orthorhombic CaAg2GeS4 (I222, orthorhombic) | GW (G₀W₀@HSE06) | computed band gap Eg: 1.65 eV
tetragonal YSc2GaC (P4/mmm, tetragonal) | SevenNet-l3i5 (machine-learned potential) | minimum optical phonon frequency ω_min at the Γ point (imaginary modes negative): 74.67 1/cm
Ti2TaNbRu4 (P4/mmm) | PBEsol | average volume per atom: 14.8 Å^3/atom
rhombohedral MgCdZnWO6 (R3, rhombohedral) | PBEsol (remark: without LO-TO splitting) | highest phonon wavenumber at q = 0 (without LO–TO splitting): 808 1/cm
orthorhombic Cu2SiSe3 (Imm2, orthorhombic), at p = 1 GPa | PET-OMat-S (machine-learned potential) (remark: without LO-TO splitting) | highest phonon wavenumber at q = 0 (without LO–TO splitting): 413 1/cm
monoclinic Ba3SiSe3SO (Cm, monoclinic) | AK13 (remark: doubtful) | mh* (harmonic average over directions): 2.539 m₀
rhombohedral Y6TeS12 (R-3, rhombohedral) | PET-OMat-S (machine-learned potential) | minimum optical phonon frequency ω_min at the Γ point (imaginary modes negative): 73.39 1/cm
monoclinic ordered Cs0.25Rb0.25K0.5I (P2/m, monoclinic) | BEEF-vdW | average volume per atom: 52.7 Å^3/atom
cubic beryllium telluride (BeTe) (F-43m, cubic), uniaxially strained by +0.75% along [001] | HSE06 | computed minimum direct energy gap: 4.477 eV; vs expt.: unstrained BeTe (zinc blende, F-43m): smallest direct gap = 4.1 eV (300 K, optical reflection)
Ti3GaN (P4/mbm) | PBEsol | ΔHf: -1.11 eV/atom
CaAg3Si (I4mm) | r2SCAN | ΔHf: -0.17 eV/atom
tetragonal silver(I) bromide (AgBr) (P42/mnm, tetragonal) | sX-LDA | computed band gap Eg: 2.45 eV; vs expt.: AgBr (Fm-3m): band gap = 2.68 eV
cubic K2TaRuO6 (Fm-3m, cubic) | r2SCAN (remark: not the ground state; doubtful: the cells may be in different spin or electronic states, so their differences needn't come from the stated change) | average nearest-neighbor distance ⟨dNN⟩: 2.126 angstrom | a: 7.889 angstrom
ScRu2Ga (Fm-3m) | BEEF-vdW | average volume per atom: 15.3 Å^3/atom
Ca4AsSbO (I4mm) | v2-sregTM | effective mass of electrons: 0.27 m₀
tetragonal InAl2N3 (I-4m2, tetragonal), uniaxially strained by +3% along [110] | WC | computed minimum direct energy gap: 1.770 eV
hexagonal ordered Ge0.5Si0.5C (P-6m2, hexagonal) | PBEsol+D3 | average volume per atom: 14.5 Å^3/atom
cubic Ca6SnO8 (Fm-3m, cubic) | HSE06 | computed band gap Eg: 4.90 eV
tetragonal La2ScSnN (P4/mmm, tetragonal), in the unit cell of La2YSnN | vdW-DF | density of states N(E) averaged over approximately EF ± 0.2 eV: 1.032 states/eV per atom
monoclinic ordered In0.25Al0.75Te0.25Se0.75 (Cm, monoclinic) | rVV10 | computed band gap Eg: 0.89 eV
MgBi2 (I4122) | r2SCAN | ΔHf: -0.11 eV/atom
Co2Si (P-62m) | r2SCAN | average volume per atom: 11.1 Å^3/atom; vs expt.: Co2Si (Pnma): volume = 10.89 Å³/atom (diffraction)
rhombohedral La2CoNiSe6 (R-3, rhombohedral) | PBEsol | average volume per atom: 20.5 Å^3/atom
orthorhombic RbAgGaF5 (Pmmm, orthorhombic) | PBEsol | computed minimum direct energy gap: 2.986 eV